First-principles data

We ran HISS on the (100) surface plane of MnSr2O3Cl (P4/nmm) (3.9 Å thick layer) and found that its theoretical band gap is 2.5 eV. We ran BEEF-vdW on K2VBr6 (Fm-3m) and found that its theoretical band gap is 0.0 eV. We ran PBEsol+DMFT on the (010) surface of CrCo5 (Amm2) (3.7 Å film) and found that its theoretical band gap is 0.0 eV. We ran SOGGA on the (110) surface plane of Bi4Y5S (I4/m) (20.4 Å thick layer) and found that its theoretical band gap is 0.0 eV. We ran r2SCAN+rVV10 on a 2D form of zirconium ditelluride (P63mc) (layer count 1) and found that its theoretical band gap is 0.0 eV. When Au3Na2KAs2 (R-3m) is calculated with SG4, the theoretical band gap is 0.0 eV. We ran HSE12 on the (100) surface plane of ordered Hg0.8Zn0.2S (I-4m2) (4.1 Å thick layer) and found that its theoretical band gap is 2.5 eV. We ran HSE on the (100) surface plane of Al3Y2Si2 (C2/m) (19.8 Å thick layer) and found that its theoretical band gap is 0.0 eV. Measurements on RuAl2 (Fddd) find a band gap of 0.3 eV (polycrystal, 95% dense, Arrhenius fit of resistivity above 500 K). We ran HSE on RuAl2 (Fddd) and found that its theoretical band gap is 0.6 eV. When Ti2W10Al3Cu (Fmm2) is calculated with BEEF-vdW, the theoretical band gap is 0.0 eV. When the (010) surface plane of Cd2Mg2STe3 (Cm) (11.1 Å thick layer) is calculated with HSE, the theoretical band gap is 2.7 eV. When the (10-10) surface plane of Cu2AuY3Mg3 (P-62m) (19.2 Å thick layer) is calculated with GGA-PBEsol, the theoretical band gap is 0.0 eV. We ran HISS on the (110) surface plane of RhNb4Ta3 (P4/mmm) (6.9 Å thick layer) and found that its theoretical band gap is 0.0 eV. When Sn2Ga2Co3 (C2/m) is calculated with HISS, the theoretical band gap is 0.0 eV. We ran r²SCAN on Ru2B3C (Fmm2) and found that its theoretical band gap is 0.0 eV. We ran r²SCAN on the (010) surface plane of Sc6As5Se (C2/m) (5.7 Å thick layer) and found that its theoretical band gap is 0.0 eV. When Sn2Pt3Pd5Zr8Ge2Si4 (Cm) is calculated with HSE, the theoretical band gap is 0.9 eV. We ran r2SCAN-L on Cd3BeTeSe3 (R3m) and found that its theoretical band gap is 1.2 eV. We ran HSE12 on Ba2Sr3Pd (Immm) and found that its theoretical band gap is 0.0 eV. We ran r²SCAN on FeMnLaSi2 (I-4m2) and found that its theoretical band gap is 0.0 eV. When the (10-10) surface plane of Zn2Cu3Mg (P63/mmc) (7.2 Å thick layer) is calculated with WC, the theoretical band gap is 0.0 eV. We ran GGA-PBEsol on Zn4Au3InNi8 (Immm) and found that its theoretical band gap is 0.0 eV. We ran HSEsol on PbSnCs2Se6 (P1) and found that its theoretical band gap is 1.1 eV. When Al2Ga3As4Sb (Cm) is calculated with HSE, the theoretical band gap is 1.5 eV. Experimentally, bulk PbO2 (β, P42/mnm) has an optical gap of 1.7 eV. We ran LDA on the (110) surface plane of pyrite-type lead(IV) oxide (Pa-3) (3.8 Å thick layer) and found that its theoretical band gap is 0.8 eV. When the (010) surface plane of yttrium sesquiselenide (C2/c) (12.0 Å thick layer) is calculated with r²SCAN, the theoretical band gap is 2.3 eV. We ran r²SCAN on the (100) surface of Ti5PtZn2 (I4/mmm) (9.5 Å film) and found that its theoretical band gap is 0.0 eV. When HfNb5B4 (P4/m) is calculated with HISS, the theoretical band gap is 0.0 eV. We ran SCAN+rVV10 on the (001) surface plane of CrZrB (P4/nmm) (20.1 Å thick layer) and found that its theoretical band gap is 0.0 eV. When Co3Mn3Si2 (R3m) is calculated with HSE03, the theoretical band gap is 0.0 eV. We ran HSE on CsCl-type TmAu (Pm-3m) and found that its theoretical band gap is 0.0 eV. When the (110) surface of Mn2Fe3Pd3Ni2 (P4mm) (3.8 Å film) is calculated with HSEsol (remark: not the ground state), the theoretical band gap is 0.0 eV.